First-principles data

At the r2SCAN+D3(BJ) level, zinc fluoride (R3̄m, rhombohedral) shows a formation energy of -2.51 eV/atom. In the lab, ZnF2 (P42/mnm) shows a formation enthalpy of -764 kJ/mol (298 K). According to r2SCAN meta-GGA, AsLuO₈TaY (I4̄m2, tetragonal) has a lowest optical phonon at the zone centre (negative if imaginary) of 83.12 cm⁻¹, a mean electronic relative permittivity of 3.539, a long-wavelength refractive index (mean over directions) of 1.881 and a birefringence (extraordinary less ordinary index) of 0.145. At the rVV10 level, HfSe₂Te₂Zr (P3̄m1, trigonal) ((0001) biaxial strain, ε = +0.5%) shows a volume of 28.7 Å³/atom. At the GFN1-xTB (tight binding) level, anatase titanium dioxide ((001) biaxial strain, ε = -0.8%) shows a volume of 10.1 Å³/atom. In experiments on unstrained TiO2 (I41/amd), the volume is 11.36 Å³/atom (diffraction). According to HSE06 hybrid DFT, In6As2PSb3 (C2/m) has a volume of 25.0 Å³/atom. At the DFT-LDA level, Al₂Ga₂Se₅Te (Cm, monoclinic) shows an energy of mixing from GaAlSe3 and GaAlTe3 in the Cmc21 structure of 18.11 meV/atom and a hole mass (harmonic mean over directions) of 0.394 m_e. According to r2SCAN meta-GGA, In2Al2AsSb3 (Pmm2) has a volume of 30.4 Å³/atom. At the MGGAC level, STe₂Zn₃ (P3m1, trigonal) shows a hole mass (harmonic mean over directions) of 0.328 m_e. At the r2SCAN+rVV10 level, alpha-ThSi2-type lanthanum digermanide shows a volume of 23.8 Å³/atom. At the HSE06 hybrid DFT level, Ba2CaMgC4O12 (Pm) (remark: doubtful: it includes the strain energy of another functional's geometry) shows a formation energy of -2.30 eV/atom. According to HSE06 hybrid DFT, orthorhombic NiGe (Pnma) (+3% uniaxial strain along [010]) has a density of states within about 0.2 eV of the Fermi level of 0.193 states/eV per atom and a uniaxial stress, positive in tension of 3.847 GPa. According to r2SCAN meta-GGA, As₂CuIn₃S₂ (P4̄m2, tetragonal) has a density of 5.220 g/cm³, a mean distance to the nearest neighbour of 2.497 Å, a lattice constant a of 4.169 Å, a lattice constant c of 11.38 Å and a mean distance from the As site to its 4 nearest neighbours of 2.613 Å. According to GFN1-xTB (tight binding), Ge₃Si₅ (P4̄m2, tetragonal) ((110) biaxial strain, ε = +1.2%) has an energy relative to the unstrained cell of 2.407 meV/atom and a mean in-plane stress, positive in tension of 1.381 GPa. At the PET-OMat-S (machine-learned potential) level, AsSb₂Sc₄Te (Cmmm, orthorhombic) shows a lowest optical phonon at the zone centre (negative if imaginary) of 72.08 cm⁻¹. At the MACE-MPA-0 (machine-learned potential) level, CdAlNO (Pmc21) shows a lowest optical phonon at the zone centre (negative if imaginary) of 59.94 cm⁻¹. At the r2SCAN meta-GGA level, CdS₃TeZn₃ (P3m1, trigonal) shows a lowest optical phonon at the zone centre (negative if imaginary) of 39.65 cm⁻¹.